Calculated properties

According to DD-r2SCANH, CO₂-III (space group Cmce) (+2.4% axial strain along [100] at fixed cross-section) has a calculated min. direct gap of 12.36 eV.
According to LDA, ordered K₂LiAl₀.₅Ga₀.₅P₂ (space group I222) has a calculated min. direct gap of 1.656 eV.
According to r2SCAN, β-Zn2V2O7 (space group C2/m) (-1.5% biaxial strain in the (001) plane) has a calculated min. direct gap of 2.432 eV.
At the HSE06 level, PbGeBr₄ (space group C2) shows a calculated min. direct gap of 3.354 eV.
At the evGW0@r2SCAN level, Pb₃MgSe₂Te₂ (space group Cmm2) shows a calculated min. direct gap of 1.149 eV.
According to HSE06, GaHg₂NaS₄ (space group I-42m) ((001) biaxial strain, ε = +0.75%) has a calculated min. direct gap of 1.702 eV, a hole effective mass (harmonic mean over directions) of 0.430 mₑ, a strain energy per atom of 0.332 meV atom⁻¹ and an average in-plane stress (σxx + σyy)/2 (tensile > 0) of 0.324 GPa.
According to HSE06, AuRbTeSe₂ (space group C2/c) (at the lattice parameters of CsAuTeSe₂) has a calculated min. direct gap of 1.632 eV.
According to HSE06, 4H-ZnS ((11-20) biaxial strain, ε = +1%) has a calculated min. direct gap of 3.246 eV, a median optical excitation energy of 7.638 eV and an average in-plane stress (σxx + σyy)/2 (tensile > 0) of 1.337 GPa. When unstrained ZnS (4H, P63mc) is measured, the band gap is 3.85 eV.
At the HSE06+D3(BJ) level, C₂H₃AuClN (space group P2₁/m) (pressure: 0.5 GPa) shows a calculated min. direct gap of 4.670 eV.
According to r2SCAN, InSbS₂ (space group C2/m) has a calculated min. direct gap of 0.980 eV.
At the HSE12s level, WMoZrO₈ (space group Cm) (pressure: 6 GPa) shows a calculated min. direct gap of 4.749 eV.
According to GLLB-SC, Mo4SeTe7 (space group P3m1) (-3.6% biaxial strain in the (0001) plane, other dimensions held) has a calculated min. direct gap of 1.080 eV.
At the B3LYP level, BiAs2PSe2Te4 (space group Pm) (remark: doubtful) shows a calculated min. direct gap of 0.825 eV.
According to LDA, C₃H₅N₉ (space group P-1) (pressure: 3 GPa) has a calculated min. direct gap of 3.049 eV.
At the LDA level, PN₂F₅ (space group P1) shows a calculated min. direct gap of 7.363 eV.
At the HSE06+D3 level, RuO₄ (space group C2/c) ((001) biaxial strain, ε = +2%) shows a calculated min. direct gap of 3.946 eV, a strain energy per atom of 0.195 meV atom⁻¹ and an average in-plane stress (σxx + σyy)/2 (tensile > 0) of 0.386 GPa.
According to DD-PBE0, NaHCl₂ (space group Pnnm) (+4.5% axial strain along [010] at fixed cross-section) has a calculated min. direct gap of 8.741 eV.
At the AM05 level, CsAlTe2 (space group Immm) (at 6 GPa) shows a calculated min. direct gap of 1.644 eV.
According to B1WC, C₇H₆FN₃O₄S₂ (space group P1) ((001) biaxial strain, ε = -1.2%) has a calculated min. direct gap of 4.720 eV.
According to HSE06, In4GaSb2As3 (space group Cm) has a calculated min. direct gap of 0.152 eV.
At the r2SCAN+rVV10 level, tetragonal PbO (uniaxially strained by +2% along [110]) shows a calculated min. direct gap of 2.603 eV. Measurements on unstrained PbO (P4/nmm) find a smallest direct gap of 2.84 eV (300 K, optical absorption).
At the r2SCAN+D3(BJ) level, C₄H₆O₂ (space group Fdd2) (pressure: 8 GPa) shows a calculated min. direct gap of 4.972 eV.
According to r2SCAN, ilmenite-type MgSnO3 (space group R-3) has a calculated min. direct gap of 3.703 eV.
At the WC level, TiCu₂Rb₂S₄ (space group P4₂/mcm) ((001) biaxial strain, ε = +1%) shows a calculated min. direct gap of 1.870 eV.